Calculated properties

With hybrid DFT (HSE06), we obtain for BaSrZrSnO6 (F-43m, No. 216) a calculated Eg (direct) of 6.09 eV, a calculated Eg (with SOC) of 6.09 eV, a crystal density of 6.28 g/cc and an energy above the convex hull of competing phases of 19 meV/atom.
Calculations on SrAu2As4 (Fddd, No. 70) with hybrid DFT (HSE06) yield a calculated Eg (direct) of 0.94 eV and a calculated Eg (with SOC) of 0.19 eV.
Calculations on CaZn4S5 (P3m1, No. 156) with hybrid DFT (HSE06) yield a calculated Eg (direct) of 2.86 eV.
Calculations on Cs2K2Cd3O5 (P-1) with hybrid DFT (HSE06) yield a calculated Eg (direct) of 2.60 eV.
With hybrid DFT (HSE06), we obtain for Sr3Ga2O6 (R-3c, No. 167) a calculated Eg (direct) of 4.57 eV, a calculated Eg (with SOC) of 4.56 eV, a crystal density of 4.65 g/cc and an energy above the convex hull of competing phases of 20 meV/atom.
Calculations on BaMg2P2 (P-3m1) with hybrid DFT (HSE06) yield a calculated Eg (direct) of 2.49 eV and a calculated Eg (with SOC) of 1.76 eV.
With hybrid DFT (HSE06), we obtain for double perovskite Ba2YBiO6 (Fm-3m) a calculated Eg (direct) of 3.94 eV.
Calculations on ordered Mg0.5Cd0.5Se (I-42d, No. 122) with hybrid DFT (HSE06) yield a calculated Eg (direct) of 2.57 eV.
Calculations on PtSc7Mo12O48 (P1, No. 1) with hybrid DFT (HSE06) yield a calculated Eg (direct) of 2.42 eV.
Calculations on Ta2As4O11 (P-1, No. 2) with hybrid DFT (HSE06) yield a calculated Eg (direct) of 4.45 eV.
Calculations on ordered Ca3FeAlZr1.75Ti0.25SiO12 (P1, No. 1) with r2SCAN+U yield a calculated Eg (direct) of 3.23 eV and a calculated Eg (with SOC) of 3.16 eV.
With hybrid DFT (HSE06), we obtain for monoclinic indium vanadate (C2/m, No. 12) a calculated Eg (direct) of 4.66 eV.
Calculations on CaHg3Se4 (P-43m, No. 215) with hybrid DFT (HSE06) yield a calculated Eg (direct) of 0.92 eV and a calculated Eg (with SOC) of 0.81 eV.
With DFT (r2SCAN), we obtain for YV3O9 (C2221, No. 20) a calculated Eg (direct) of 2.82 eV.
With r2SCANh, we obtain for In4Se3S2 (C2/m, No. 12) a calculated Eg (direct) of 1.15 eV, a crystal density of 5.36 g/cc and an energy above the convex hull of competing phases of 99 meV/atom.
Calculations on BiGaO3 (Pcca, No. 54) with hybrid DFT (HSE06) yield a calculated Eg (direct) of 3.17 eV and a calculated Eg (with SOC) of 2.90 eV.
With hybrid DFT (HSE06), we obtain for Mg4Mn5Te3O18 (P-1, No. 2) a calculated Eg (direct) of 3.01 eV, a crystal density of 4.97 g/cc and an energy above the convex hull of competing phases of 16 meV/atom.
Calculations on lithium hexafluorogermanate (Li2GeF6) (P42/mnm, No. 136) with hybrid DFT (HSE06) yield a calculated Eg (direct) of 8.86 eV and a calculated Eg (with SOC) of 8.86 eV.
Experimentally, BiOCl (P4/nmm) has a smallest direct gap of 3.5 eV (298 K, optical absorption). With DFT (r2SCAN), we obtain for tetragonal bismuth oxychloride a calculated Eg (direct) of 3.43 eV.
As measured, NbFeSb (F-43m) has a band gap of 0.51 eV (at an unstated temperature, from high-temperature transport measurements). With r2SCANh, we obtain for niobium iron antimonide (NbFeSb) (F-43m, No. 216) a calculated Eg (direct) of 2.03 eV, a calculated Eg (with SOC) of 1.27 eV, a crystal density of 8.75 g/cc and an energy above the convex hull of competing phases of 133 meV/atom.
Calculations on Cd4ZnS5 (I-4m2) with hybrid DFT (HSE06) yield a calculated Eg (direct) of 2.28 eV and a calculated Eg (with SOC) of 2.25 eV.
Calculations on NaY(SeO4)2 (I-4, No. 82) with hybrid DFT (HSE06) yield a calculated Eg (direct) of 5.78 eV.
With hybrid DFT (HSE06), we obtain for CaCdSi2P4 (I-4, No. 82) a calculated Eg (direct) of 1.41 eV.
Calculations on YAlN2 (Pna21, No. 33) with hybrid DFT (HSE06) yield a calculated Eg (direct) of 3.61 eV, a calculated Eg (with SOC) of 3.53 eV, a crystal density of 4.38 g/cc and an energy above the convex hull of competing phases of 181 meV/atom.